At the r²SCAN level, CaPd2Ge2 in I4/mmm (at 8 GPa) shows a theoretical VBM–CBM gap of 0.00 eV. Measurements on CaPd2Ge2 (I4/mmm) at ambient pressure find a band gap of 0 eV (a metal, no gap).
According to PET-OMat-S (machine-learned potential), WFe2 in P63/mmc has a volume per atom of 12.2 A^3/atom.